WO3 (Cc, #9)
functional: r²SCAN+U, harmonic
r2SCAN+U frequency of the lowest zone-center optical mode (imaginary reported as negative): 52 cm^-1
r2SCAN+U wavenumber of the highest optical mode at Γ excluding the non-analytical term: 1006 cm^-1
minimum phonon frequency over cell-doubling q-points calculated with r2SCAN+U (negative values indicate imaginary modes): 33 cm^-1
r2SCAN+U most negative phonon frequency (0 if no imaginary modes): 0 cm^-1
upper limit of the r²SCAN+U phonon spectrum: 1014 cm^-1
average vibrational frequency from r2SCAN with a Hubbard U correction: 412 cm^-1

Na5Mn2AlF12 (P-1), (112) surface
functional: DFT-r2SCAN
ionization potential: 4.15 eV

2H-WTe2
functional: DFT-HSE06
theoretical minimum direct band gap: 1.36 eV

Bi8Sn2CuIr4Co5Zr10 (P-4, #81), temperature: 900, bands: hse06, carriers: electrons, doping: 19
functional: AMSET without the carriers' screening of phonons (r²SCAN's bands fitted to HSE06's, with spin-orbit coupling)
μn at 900 K from AMSET: 10 cm²/(V s)
AMSET-calculated n-type mobility at 900 K along the axis with the second-highest mobility: 6 cm²/(V s)
relative contribution of polar optical phonons to electron scattering in the pure crystal at 900 K: 98 %
electron POP scattering rate at 900 K (undoped crystal): 107.3 per ps
electron drift mobility μ computed using AMSET at a carrier density of 10¹⁹ cm⁻³ and 900 K: 9 cm²/(V s)
electrical conductivity σ calculated with AMSET for 10¹⁹ cm⁻³ electron doping at 900 K: 15 S/cm

GaLiGe2N4 (Pc, #7), (210) face
functional: DFT-r2SCAN
surface formation energy: 1.97 J/m2

NbKO3 (R-3, #148)
functional: r²SCANh
remark: without LO-TO splitting
ω_max(Γ): 802 cm^-1
observed: NbKO3 (orthorhombic perovskite, Amm2): highest zone-centre phonon 600 cm⁻¹ (ceramic, 300 K, Raman)

ScLaTe2 (R-3m, #166)
functional: DFT-r2SCAN
shear modulus: 25 GPa
E-modulus: 67 GPa

Li2GeSe3 (Amm2, #38)
functional: DFT-r2SCAN
shear modulus: 19 GPa
E-modulus: 48 GPa

Ta4PdCs6Cl4F24 (P-1, #2)
functional: r²SCAN+rVV10
B0: 17 GPa

Sc4AsSe4 (I4/m, #87), (001) face
functional: DFT-r2SCAN
workfunction: 3.79 eV

MgLa3 (Pm-3m, #221)
functional: DFT-r2SCAN
net spin moment: 0.00 μB/atom

WAl2SiON4 (P3m1, #156)
functional: DFT-r2SCAN
theoretical density: 5.92 g cm⁻³
energy above the lowest-energy combination of other phases: 63 meV atom⁻¹
E_coh: 6.18 eV atom⁻¹